Q: What does rMS-RPBEl give for a (110) film of LiNi2Si (about 10 Å thick)?
A: The calculated energy gap is 0.0 eV.

Task: estimate the HSE06 hybrid DFT result for a (10-11) film of Ni2AuIn4 (about 7 Å thick (on the ordered crystal's own axes), with Bi for the outermost In).
Answer: calculated energy gap 0.0 eV

Q: What does HSE06 hybrid DFT give for the Ba2H3I (11-20) surface [No. 164] (8.9-Å-thick slab)?
A: The calculated energy gap is 3.5 eV.

As measured, bulk Al2O3 (θ, C2/m) has a band gap of 7.4 eV.
Q: What does DFT (PBEsol) give for the theta-Al2O3 (100) surface [No. 12] (22.9-Å-thick slab)?
A: The calculated energy gap is 4.3 eV.

Q: What does DFT-LDA give for CaCu2Au2Al8 [No. 12]?
A: The calculated energy gap is 0.0 eV.

Task: estimate the HISS result for the HfTi2VO8 (001) surface [No. 71] (9.9-Å-thick slab).
Answer: calculated energy gap 3.2 eV

Q: What does HSE06 hybrid DFT give for Ga2GeSe [No. 122]?
A: The calculated energy gap is 1.1 eV.

Q: What does HSE06 hybrid DFT give for the AuCu2Zn (110) surface [No. 25] (6.5-Å-thick slab)?
A: The calculated energy gap is 0.0 eV.

Q: What does PBEsol+DMFT give for a sheet of NbMn2S6 [C2/m] (2 layers)?
A: The calculated energy gap is 0.0 eV.

Experimentally, bulk PbSe0.5Te0.5 (alloy, Fm-3m) has a band gap of 0.3 eV (300 K, optical gap).
Task: estimate the HSEsol result for the (11-20) surface of Pb2SeTe [R3m] (4.3 Å film).
Answer: calculated energy gap 1.6 eV

Task: estimate the HSE06 hybrid DFT result for a (10-11) film of Pt2B (ca. 10 Å thick, outermost platinum exchanged for palladium).
Answer: calculated energy gap 0.0 eV

Q: What does DFT (PBEsol) give for MoTa2AlC3 [No. 8]?
A: The calculated energy gap is 0.0 eV.